DFT results

thallium monoselenide [P6_3/mmc], started as wurtzite
functional: DFT (r2SCAN)
density of states within about 0.2 eV of the Fermi level: 0.499 states/eV per atom
mean Fermi velocity: 5.649 10⁵ m/s
energy relative to the I4/mcm structure: 117.4 meV/atom

SnMoSe4 [P2/m]
functional: rev-vdW-DF2
volume: 23.5 Å³ per atom

Mg4GeSiO8 [P3m1]
functional: rigid-ion Morse (force field)
lowest optical phonon at the zone centre (negative if imaginary): 86.62 cm⁻¹

ordered Hf0.5Zr0.5 [P-6m2]
functional: WC
density of states within about 0.2 eV of the Fermi level: 0.976 states/eV per atom
mean Fermi velocity: 3.207 10⁵ m/s

lead zirconium nitride PbZrN2 [P3m1], at 4.5 GPa
functional: PBE+D3(BJ)
lattice constant a: 3.474 Å
lattice constant c: 6.892 Å
density: 7.525 g/cm³
mean distance to the nearest neighbour: 2.112 Å
shortest distance from Zr to its first shell of neighbours: 2.024 Å
longest distance from Zr to its first shell of neighbours: 2.072 Å

Ge2SSe [Pmn21], +1.6% biaxial strain in the (010) plane
functional: rev-vdW-DF2
calculated smallest direct gap: 1.119 eV
experiment: unstrained Ge2SSe (alloy, Pnma): smallest direct gap = 1.38 eV (polarised absorption and photoreflectance)

tungsten disulfide [P6_3/mmc], -1.2% biaxial strain in the (0001) plane
functional: DFT (LDA)
energy relative to the unstrained cell: 5.048 meV/atom
mean in-plane stress, positive in tension: -3.950 GPa

intermetallic Pd4Au3Ag2Cd3 [P-3m1]
functional: DFT (PBEsol)
density of states within about 0.4 eV of the Fermi level: 0.329 states/eV per atom

zinc-blende Si0.5Ge0.5 [F-43m], +2% uniaxial strain along [111]
functional: DFT (LDA)
volume: 20.9 Å³ per atom

intermetallic LiPd2Sn [Fm-3m]
functional: DFT (PBE)
bulk modulus: 108 GPa

MgHfO3 [P4mm], on the lattice of MgTiO3
functional: optB88-vdW
electron effective mass: 0.39 electron masses

RuAsSb [Pmn2_1]
functional: DFT (PBEsol)
volume: 18.8 Å³ per atom

SnTi3CGe3 [Cm]
functional: SCAN
remark: doubtful: it includes the strain energy of another functional's geometry
formation energy: -0.12 eV per atom

barium titanium tin oxide Ba2TiSnO6 [Fm-3m], +2.4% biaxial strain in the (001) plane
functional: rigid-ion Morse (force field)
lowest optical phonon at the zone centre (negative if imaginary): 117.7 cm⁻¹

ordered Sc0.5Al0.5N [R-3m]
functional: DFT (r2SCAN)
calculated smallest direct gap: 3.063 eV

scandium gallium oxide ScGaO3 [Pnma], -0.75% uniaxial strain along [001]
functional: r2SCANh
calculated band gap: 5.71 eV

intermetallic Mn2FeCo9 [P4/mmm]
functional: r2SCAN+rVV10
density of states within about 0.4 eV of the Fermi level: 0.784 states/eV per atom
spin polarisation near the Fermi level: -57.59 %
largest spin moment on one atom: 3.383 μB

neodymium orthoferrite [Pm-3m], at 20 GPa
functional: DFT (PBEsol)
remark: not the ground state
volume: 9.8 Å³ per atom
experiment: NdFeO3 (Pnma) at ambient pressure: volume = 11.82 Å³/atom (293 K, diffraction)

ordered GeHf0.5Ti0.5O3 [Fm-3m]
functional: PET-OMAD-S (machine-learned potential)
volume: 12.3 Å³ per atom

KNaGeF6 [F-43m], -0.5% biaxial strain in the (001) plane
functional: DFT (PBE)
remark: doubtful
lowest optical phonon at the zone centre (negative if imaginary): 21.84 cm⁻¹

ordered HgS0.6Se0.4 [R-3m]
functional: WC
volume: 21.7 Å³ per atom

lithium lead rhenium oxide LiPb2ReO6 [Fm-3m]
functional: MACE-MPA-0 (machine-learned potential)
longitudinal speed of sound in a polycrystal: 3.528 km/s
transverse speed of sound in a polycrystal: 1.673 km/s
elastic Debye temperature: 239.0 K

sodium lithium sulfide Na5LiS6 [Amm2], -2.25% biaxial strain in the (001) plane
functional: DFT (LDA)
hole mass (harmonic mean over directions): 0.892 m_e

ZrGeSiN4 [Cm]
functional: PET-OMat-S+D3(BJ) (machine-learned potential)
formation energy: -0.76 eV per atom